First-principles data

Within DFT-LDA, SnGeSSe [R3m] (at 0.5 GPa) (remark: doubtful: the k-points may have missed a band edge, or a crossing of bands) is found to have a calculated Eg^dir of 0.382 eV.

Within DFT-LDA, AgInSiTe4 [I-4] is found to have a calculated Eg^dir of 0.937 eV.

Within HSE06+D3(BJ), Si3GeTe4I4 [P1] (-0.75% biaxial strain in the (010) plane) is found to have a calculated Eg^dir of 1.356 eV, a strain energy per atom of 0.426 meV atom⁻¹ and a mean in-plane stress σ∥ (positive = tensile) of -0.282 GPa.

CuAlO2 (copper aluminum oxide) [Pna2_1] was studied in B1WC, where its calculated Eg^dir equals 2.006 eV.

Within HSE06 hybrid DFT, InAl2P2N [Imm2] is found to have a calculated Eg^dir of 1.777 eV.

SiGe5 [P63mc] was studied in r2SCAN meta-GGA, where its calculated Eg^dir equals 0.300 eV.

Within HSE06 hybrid DFT, GaAl2N3 [Immm] (+1.5% biaxial strain in the (010) plane) is found to have a calculated Eg^dir of 3.959 eV. When GaAl2N3 (alloy, P63mc) is measured, the band gap is 4.87 eV (film, optical transmittance and reflectance).

HfTi2Pt4Sb4 [I-42m] was studied in WC, where its calculated Eg^dir equals 1.091 eV.

Within HISS, CuPN2 [I-42d] (-2.4% uniaxial strain along [001]) is found to have a calculated Eg^dir of 4.396 eV.

Within r2SCAN0, HgZnSTe [R3m] is found to have a calculated Eg^dir of 0.631 eV.

Within HSE06 hybrid DFT, Cs2TlCl3 [Immm] is found to have a calculated Eg^dir of 5.127 eV.

Within HSE06 hybrid DFT, ZnLuGaSe2STe [P1] is found to have a calculated Eg^dir of 2.919 eV, a mh* (harmonic average over directions) of 0.497 mₑ, a shear modulus (VRH average) of 11.00 GPa, a VRH-averaged elastic modulus E of 28.96 GPa, a ν (Hill average) of 0.316 and a longitudinal wave speed cL in a polycrystal of 2.765 km/s.

RbLi2F3 [Immm] (on the lattice of KLi2F3) was studied in DFT (PBEsol), where its calculated Eg^dir equals 7.511 eV.

Within GLLB-SC, Li2SnGeSe3S [Cm] (-0.8% biaxial strain in the (100) plane) is found to have a calculated Eg^dir of 2.685 eV.

InAlPAs [P-4m2] was studied in r2SCAN meta-GGA, where its calculated Eg^dir equals 1.655 eV.

alpha-PbO2-type GeO2 [Pbcn] (-1.5% biaxial strain in the (001) plane) was studied in WC, where its calculated Eg^dir equals 2.212 eV. In the lab, unstrained GeO2 (rutile, P42/mnm) shows a band gap of 4.68 eV (10 K, optical absorption).

SrCuAgGeS3Se [P1] (at 8 GPa) was studied in DFT-LDA, where its calculated Eg^dir equals 0.669 eV.

K2CdGeS4 [I-4] was studied in HSE06 hybrid DFT, where its calculated Eg^dir equals 3.371 eV.

Within rVV10, MgI2 (magnesium iodide) [R-3m] is found to have a calculated Eg^dir of 3.280 eV.

SiGe [Pmma] (at 3 GPa) was studied in N12-SX, where its calculated Eg^dir equals 1.248 eV.

Within r2SCAN+D4, SrCa4O5 [C2/m] (-0.8% biaxial strain in the (001) plane) is found to have a calculated Eg^dir of 4.326 eV.

BaSrHf2O6 [R3] (at 10 GPa) was studied in HSE06 hybrid DFT, where its calculated Eg^dir equals 6.300 eV.

Sc4Ga3N7 [R-3m] (on the lattice of Sc4In3N7) was studied in DD-PBE0+SOC, where its calculated Eg^dir equals 1.505 eV.

Within HSE06+D3(BJ), SiSbH [R3m] is found to have a calculated Eg^dir of 2.493 eV.

Ba3MgO4 [Cmmm] was studied in HSE06 hybrid DFT, where its calculated Eg^dir equals 3.155 eV.

Within HSE06 hybrid DFT, BaTa2O6 (barium metatantalate) [P-31m] (+3% biaxial strain in the (11-20) plane, other dimensions held) is found to have a calculated Eg^dir of 5.837 eV. In experiments on unstrained BaTa2O6 (tetragonal, P4/mbm), the band gap is 3.8 eV.

Within PBE0, Na2LaScSeS3 [Pm] (on the lattice of Na2YScSeS3) is found to have a calculated Eg^dir of 3.268 eV.

Within DFT-LDA, In2GeI4 [C2/m] (on the lattice of In2SnI4) is found to have a calculated Eg^dir of 1.607 eV.

Within r2SCAN meta-GGA, Mg3NCl2I [Pm] is found to have a calculated Eg^dir of 2.832 eV.

InGa5Sb6 [R3] (+2% biaxial strain in the (0001) plane) was studied in r2SCAN0, where its calculated Eg^dir equals 1.085 eV.

Within HSE06 hybrid DFT, MgO (magnesium oxide) [P4_2/mnm] is found to have a calculated Eg^dir of 5.153 eV. Experiment gives MgO (rock-salt, Fm-3m) a band gap of 7.8 eV (approximate).

LiNbO3-type magnesium metasilicate (at 1.5 GPa) was studied in M06, where its calculated Eg^dir equals 8.646 eV. Experimentally, MgSiO3 (enstatite, Pbca) at ambient pressure has a band gap of 8.8 eV (300 K, normal-incidence specular reflectance).